FeCoSb4 (P2/m) | r2SCAN | DOS at EF: 0.136 states/eV per atom | DOS spin polarization near EF: 15.90 % | largest atomic spin magnetic moment: 0.813 μB
PtCo3GeSi3 (Pm) | PBE | DOS at EF: 0.315 states/eV per atom
InS (P63/mmc), started as NiAs type | LDA | DOS at EF: 0.314 states/eV per atom | average electron speed at the Fermi level: 7.421 10⁵ m/s
Sn2PI (Pmc21), -2.25% biaxial strain in the (100) plane, other dimensions held | rev-vdW-DF2 | DOS at EF: 0.242 states/eV per atom | strain energy per atom: 4.859 meV atom⁻¹ | average in-plane stress (σxx + σyy)/2 (tensile > 0): -1.171 GPa
HfMoP₂ (#44), -3.6% axial strain in the [100] direction | PBE | DOS at EF: 0.172 states/eV per atom | average electron speed at the Fermi level: 3.197 10⁵ m/s | strain energy per atom: 14.94 meV atom⁻¹ | longitudinal stress in uniaxial tension (+) or compression (−): -8.234 GPa
rock-salt CdTe (Fm-3m) | PBE | DOS at EF: 0.517 states/eV per atom | average electron speed at the Fermi level: 4.887 10⁵ m/s | Hill-averaged shear modulus GH: 18.81 GPa | isotropic Young's modulus in the Voigt–Reuss–Hill (VRH) scheme: 49.77 GPa | relative energy vs. the wurtzite polymorph: 174.8 meV atom⁻¹ | Poisson's ratio (Hill): 0.323; vs experimental value: CdTe (F-43m): shear modulus = 13.9 GPa (polycrystal), Poisson's ratio = 0.4; CdTe (zincblende, F-43m): Young's modulus = 37 GPa
Tl₅Ga₃ (#12) | rSCAN | DOS at EF: 0.477 states/eV per atom
HfSeTe (#156), pressurized to 2 GPa | PBE | DOS at EF: 0.249 states/eV per atom | average electron speed at the Fermi level: 4.274 10⁵ m/s
WC-type tantalum nitride, (0001) in-plane biaxial strain of +2.4%, no out-of-plane cell relaxation | PBE | DOS at EF: 0.037 states/eV per atom | strain energy per atom: 31.53 meV atom⁻¹ | average in-plane stress (σxx + σyy)/2 (tensile > 0): 18.05 GPa
iron ditelluride (#194) | revPBE | DOS at EF: 0.695 states/eV per atom | DOS spin polarization near EF: -19.24 % | largest atomic spin magnetic moment: 1.859 μB
PtSeTe (P3m1), at 2 GPa | rVV10 | DOS at EF: 0.370 states/eV per atom
Mn3Pt (P63/mmc) | r2SCAN | DOS at EF: 0.435 states/eV per atom
CdSiN₂ (#187) | LDA | DOS at EF: 0.391 states/eV per atom | average electron speed at the Fermi level: 4.479 10⁵ m/s
RhCo (#187), +1.5% equibiaxial strain in (112̄0) | PBE+SOC | DOS at EF: 1.135 states/eV per atom | largest atomic spin magnetic moment: 1.936 μB
NbTi₃Si₂Ge₂ (#6), +1.5% equibiaxial strain in (001) | r²SCAN+D3(BJ) | DOS at EF: 0.581 states/eV per atom
PtNi₃Ge₄ (#6) | PBE | DOS at EF: 0.359 states/eV per atom
Ge2Sb2O5 (P-3m1) | r²SCAN+rVV10 | DOS at EF: 0.107 states/eV per atom
Ta₂AlNi (#25), pressurized to 8 GPa | LDA | DOS at EF: 0.833 states/eV per atom | average electron speed at the Fermi level: 2.588 10⁵ m/s
rock-salt gallium arsenide | PBEsol | DOS at EF: 0.571 states/eV per atom | average electron speed at the Fermi level: 9.265 10⁵ m/s
WMoTe4, sheet, +2% uniaxial strain along a shortest lattice vector, other dimensions held | PBE | DOS at EF: 0.140 states/eV per atom
PdCoGe₂ (#25) | PBEsol | DOS at EF: 0.633 states/eV per atom | average electron speed at the Fermi level: 2.971 10⁵ m/s | DOS spin polarization near EF: -51.84 % | largest atomic spin magnetic moment: 0.272 μB
TiInN₂ (#123) | PBEsol | DOS at EF: 0.430 states/eV per atom | average electron speed at the Fermi level: 4.482 10⁵ m/s | Hill-averaged shear modulus GH: 106.8 GPa | isotropic Young's modulus in the Voigt–Reuss–Hill (VRH) scheme: 275.0 GPa | single-crystal elastic constant C11: 413.6 GPa | single-crystal elastic constant C12: 126.4 GPa
ThCr2Si2-type LaCo2P2 (I4/mmm) | PBE | DOS at EF: 0.738 states/eV per atom | DOS spin polarization near EF: 44.56 % | largest atomic spin magnetic moment: 0.390 μB; vs experimental value: ordered moment = 0.4 μB (tetragonal, for Co)
monoclinic niobium ditelluride, pressurized to 3 GPa | PBE+D3(BJ) | DOS at EF: 0.398 states/eV per atom